Calculations on Bi2O2Se (space group I4/mmm) (+0.75% biaxial strain parallel to (001)) with HSE06@PBE yield a calculated band-gap energy of 1.09 eV.

In experiments on Li (Im-3m) at ambient pressure, the bulk modulus is 12.1 GPa. Calculations on Li (space group Im-3m) (under 1 GPa) with GGA-PBE yield a compression modulus of 17 GPa.

Calculations on ScGaPAs (space group R3m) (cell parameters taken from InGaPAs) with PET-OMAD-S (machine-learned potential) yield a polycrystalline shear modulus in the Voigt-Reuss-Hill approximation of 11.13 GPa, a Young's modulus (Voigt–Reuss–Hill average) of 31.64 GPa, an elastic stiffness coefficient c11 of 87.85 GPa, an elastic stiffness coefficient c12 of 52.88 GPa, an elastic stiffness coefficient c13 of 52.61 GPa and an elastic stiffness coefficient c33 of 114.3 GPa.

Experiment gives LaPb3 (Pm-3m) a volume of 29.52 Å³/atom (diffraction). With r²SCAN, we obtain for LaPb3 (space group Pm-3m) a mean atomic volume of 30.3 Å^3/atom.

Calculations on ZrSiO4 (space group I41/amd) with HSE06@PBE yield a calculated min. direct gap of 7.222 eV.

Calculations on TaSiC2 (space group R3m) with GGA-PBEsol yield an elastic stiffness coefficient c13 of 109.3 GPa, an elastic stiffness coefficient c33 of 400.0 GPa, an elastic stiffness coefficient c44 of 49.86 GPa, a free-carrier plasma energy averaged over all directions of 3.868 eV, an in-plane Drude plasma frequency of 3.847 eV and an ωp ∥ c of 3.910 eV.

Calculations on TaNb2N3 (space group P-62m) (cell parameters taken from TaW2N3) with LDA yield an electronic density of states near the Fermi level (within about 0.2 eV) of 0.085 states/eV per atom.

Calculations on TiAgGa2 (space group P3m1) with GGA-PBEsol (remark: doubtful: the cell is unstable against strain in DFT) yield an elastic stiffness coefficient c11 of 117.7 GPa, an elastic stiffness coefficient c12 of 98.78 GPa, an elastic stiffness coefficient c13 of 62.60 GPa, an elastic stiffness coefficient c33 of 154.9 GPa and an elastic stiffness coefficient c44 of -57.84 GPa.

In experiments on Bi (R-3m), the smallest direct gap is 0.01 eV (semimetal, gap at L point, approximate). Calculations on rhombohedral Bi with RPBE yield a calculated band-gap energy of 0.00 eV.

In the lab, CaZn2Sb2 (P-3m1) shows a volume of 25.50 Å³/atom (diffraction). Calculations on CaZn2Sb2 (space group P-3m1) with r²SCAN yield a mean atomic volume of 25.5 Å^3/atom.

Calculations on CaAlSiH (space group P3m1) (-3% biaxial strain parallel to (0001)) with LDA yield a calculated band-gap energy of 0.31 eV.

Calculations on rutile MgF2 (space group P42/mnm) (-1% uniaxial strain along [001]) with PBE+D3(BJ) yield a hole conductivity effective mass (directional harmonic mean) of 2.994 m0, a strain energy Es of 0.701 meV atom⁻¹ and a uniaxial stress (tension positive) of -1.683 GPa.

With GGA-PBEsol, we obtain for MgHgS2 (space group P-4m2) a mean atomic volume of 23.9 Å^3/atom.

With r²SCAN, we obtain for HfZrAlN3 (space group I4mm) a ρ0λ along c of 93.77 10⁻¹⁶ Ω m².

Calculations on alpha-Zr (space group P63/mmc) (ε_[11-20] = +1.2%, uniaxial) with GGA-PBEsol yield an electron mean free path λ (300 K) of 2.981 nm.

Calculations on L12 ScAl3 with GGA-PBE yield an electronic density of states near the Fermi level (within about 0.2 eV) of 0.340 states/eV per atom.

In experiments on unstrained ScB2 (P6/mmm), the band gap is 0 eV (a metal, no gap). With GGA-PBEsol, we obtain for AlB2-type ScB2 (under +1.5% shear between [11-20] and [1-100]) a calculated band-gap energy of 0.00 eV.

Experimentally, Li3Sb (Fm-3m) has a volume of 17.75 Å³/atom (diffraction). Calculations on β-Li3Sb with r²SCAN yield a mean atomic volume of 17.4 Å^3/atom.

With GGA-PBEsol, we obtain for Ta2RuN3 (space group P-62m) a lowest Γ-point phonon frequency excluding acoustic modes (imaginary reported as negative) of 68.00 cm^-1.

When CdTe (F-43m) is measured, the electron mass is 0.11 m_e (298 K). Calculations on CdTe with GGA-PBEsol yield a me* of 0.05 m0.

Calculations on TiTaNb2N4 (space group P4mm) with r2SCAN+SOC (remark: doubtful: it includes the strain energy of another functional's geometry) yield an E_form of -1.31 eV atom⁻¹.

With r²SCAN, we obtain for LaAlGe (space group P4/nmm) an E_form of -0.54 eV atom⁻¹.

Calculations on NaInO2 (space group R-3m) (ε_[0001] = +1%, uniaxial) with LDA (remark: doubtful) yield a hole conductivity effective mass (directional harmonic mean) of 1.466 m0.

With BLYP, we obtain for hexagonal close-packed Y (under 3 GPa) a product of resistivity and electron mean free path in the ab plane of 12.42 10⁻¹⁶ Ω m² and a ρ0λ along c of 5.528 10⁻¹⁶ Ω m².

Calculations on WIr2Ti (space group P4/mmm) with PET-MAD-S 1.6 (machine-learned potential) yield an elastic stiffness coefficient c44 of 78.03 GPa, a Poisson's ratio νH in the Hill approximation of 0.326, a longitudinal wave speed cL in a polycrystal of 4.578 km s⁻¹, an isotropic aggregate VS of 2.329 km s⁻¹ and a Debye temperature (elastic) of 315.1 K.

With GGA-PBEsol, we obtain for Na3As-type Li3P (+1.5% biaxial strain parallel to (11-20)) an ε⊥ (normal to the (11-20) plane) of -0.399 %.

In experiments on unstrained CdSe (P63mc), the volume is 28.05 Å³/atom (diffraction). Calculations on zinc-blende CdSe (space group F-43m) (+1% biaxial strain in the (001) plane) with GGA-PBEsol yield a mean atomic volume of 28.3 Å^3/atom.

With GGA-PBEsol, we obtain for Rb2HgO2 (space group I4/mmm) (remark: doubtful) a Tr(κL)/3 at 300 K of 1.831 W/(m K), a κph ∥ c at 300 K of 2.476 W/(m K) and an average κL at 300 K (isotopically pure) of 1.838 W/(m K).

With GGA-PBE, we obtain for WMoC2 (space group Imm2) an electronic density of states near the Fermi level (within about 0.2 eV) of 0.185 states/eV per atom and a ⟨vF⟩ of 5.271 10⁵ m/s.

Calculations on B2 RuGa (space group Pm-3m) (cell parameters taken from RuAl) with GGA-PBE yield an electronic density of states near the Fermi level (within about 0.2 eV) of 0.909 states/eV per atom, a ⟨vF⟩ of 4.724 10⁵ m/s, a polycrystalline shear modulus in the Voigt-Reuss-Hill approximation of 100.8 GPa, a Young's modulus (Voigt–Reuss–Hill average) of 263.3 GPa, an elastic stiffness coefficient c11 of 328.0 GPa and an elastic stiffness coefficient c12 of 175.9 GPa.

With GW (G0W0@PBE), we obtain for TiNiSi (space group F-43m) (at 10 GPa) a calculated min. direct gap of 2.139 eV.

When unstrained CaTe (Fm-3m) is measured, the optical gap is 4.1 eV. Calculations on rock-salt CaTe (space group Fm-3m) (-1% biaxial strain parallel to (001)) with HSE06@PBE yield a calculated band-gap energy of 2.26 eV.